First-principles data

Rb2CaThSe4 (P2/m); HSE06; calculated width of the largest electronic gap close to EF 2.793 eV; calculated electronic gap between occupied and empty levels 2.793 eV
S2SeTe3Zn6 (Cm), neutral Zn vacancy (site 6 of 6), 36 atoms per supercell; PBEsol; calculated width of the largest electronic gap close to EF 0.714 eV; calculated electronic gap between occupied and empty levels 0.000 eV
GeO8Si2Zn2 (P-1); PBEsol (remark: doubtful: it relaxed to a cell whose proportions differ from the given one's by over 8%); calculated width of the largest electronic gap close to EF 2.151 eV; calculated electronic gap between occupied and empty levels 2.151 eV
CaGe2O5 (P-1), C substituting for Ge (site 3 of 3), 1 in 8; CAM-B3LYP; calculated width of the largest electronic gap close to EF 7.858 eV; calculated electronic gap between occupied and empty levels 7.858 eV
AuF5Mg (P-1), In-for-Mg substitution, 1 in every 4 substituted; DD-r2SCANH; calculated width of the largest electronic gap close to EF 5.322 eV; calculated electronic gap between occupied and empty levels 5.322 eV; cell spin magnetic moment 1 Bohr magnetons; maximum atom-resolved spin moment 0.681 Bohr magnetons
Cu6TaTe8V (P-4m2), neutral Te vacancy (next to 3 Cu and 1 V), 32 atoms per supercell; r2SCAN; calculated width of the largest electronic gap close to EF 0.639 eV; calculated electronic gap between occupied and empty levels 0.639 eV
NbOI3 (C2); r2SCAN+rVV10; calculated width of the largest electronic gap close to EF 0.988 eV; calculated electronic gap between occupied and empty levels 0.988 eV
ZnP2O4H4 (Pmma), neutral P interstitial, 44-atom cell; HSE03 (remark: doubtful); calculated width of the largest electronic gap close to EF 2.265 eV
Bi12O20Sn (I23), S-for-O substitution (3-fold site), 1 in every 20 substituted; LDA; calculated width of the largest electronic gap close to EF 2.069 eV; calculated electronic gap between occupied and empty levels 2.069 eV; vs expt.: undoped Bi12O20Sn (I23): band gap 2.86 eV (powder, 295 K, diffuse reflectance)
MgCd3SSe3 (Pm), In substituting for Cd (site 1 of 3), 16.7% In; LDA; calculated width of the largest electronic gap close to EF 0.617 eV; calculated electronic gap between occupied and empty levels 0.000 eV
GeHfO4 (C2/c); DD-RSH-CAM; calculated width of the largest electronic gap close to EF 7.481 eV; calculated electronic gap between occupied and empty levels 7.481 eV
AlCuTe2 (I-42d), Mo-for-Al substitution, 1 in every 8 substituted; RS-DDH; calculated width of the largest electronic gap close to EF 0.850 eV; calculated electronic gap between occupied and empty levels 0.850 eV; cell spin magnetic moment 1 Bohr magnetons; maximum atom-resolved spin moment 0.846 Bohr magnetons; vs expt.: undoped AlCuTe2 (I-42d): band gap 2.06 eV
Cd3Mg2S5 (Imm2); PBEsol; calculated width of the largest electronic gap close to EF 1.629 eV; calculated electronic gap between occupied and empty levels 1.629 eV
Se2TeZn3 (I-4m2); PBE0; calculated width of the largest electronic gap close to EF 2.623 eV; calculated electronic gap between occupied and empty levels 2.623 eV
AlB6N4P3 (R3m); HSE06; calculated width of the largest electronic gap close to EF 0.614 eV; calculated electronic gap between occupied and empty levels 0.614 eV
stannite Cu2HgSiTe4 (I-42m), Br-for-Te substitution, 1 in every 16 substituted; HSE06; calculated width of the largest electronic gap close to EF 0.748 eV; calculated electronic gap between occupied and empty levels 0.000 eV
BaO3Si (R-3m); HSE06; calculated width of the largest electronic gap close to EF 5.416 eV; calculated electronic gap between occupied and empty levels 5.416 eV
CdS3SeZn3 (P3m1); TASK; calculated width of the largest electronic gap close to EF 2.946 eV; calculated electronic gap between occupied and empty levels 2.946 eV
La3ScO6 (R-3), neutral O vacancy (next to 1 Sc), 40-atom cell; DD-RSH-CAM; calculated width of the largest electronic gap close to EF 4.274 eV; calculated electronic gap between occupied and empty levels 2.399 eV
AgCoF4 (P2/m), Ni-for-Co substitution, 1 in every 4 substituted; HISS (remark: doubtful); calculated width of the largest electronic gap close to EF 1.084 eV
6H-perovskite Ba3LaO9Ru2, Rh-for-Ru substitution, 1 in every 4 substituted; HSE06 (remark: doubtful: the cells may be in different spin or electronic states, so their differences needn't come from the stated change); calculated width of the largest electronic gap close to EF 0.631 eV; cell spin magnetic moment 7 Bohr magnetons; maximum atom-resolved spin moment 1.980 Bohr magnetons
CuAlSTe (I212121), Sn substituting for Al, 1 in 8; vdW-DF-cx; calculated width of the largest electronic gap close to EF 0.250 eV; calculated electronic gap between occupied and empty levels 0.000 eV
Al3As2P (C2); LC-ωPBE; calculated width of the largest electronic gap close to EF 6.448 eV; calculated electronic gap between occupied and empty levels 6.448 eV
HfS2Se2Ta, Sb-for-Hf substitution in a sheet, 1 in every 6 substituted; r2SCAN+rVV10; calculated width of the largest electronic gap close to EF 0.347 eV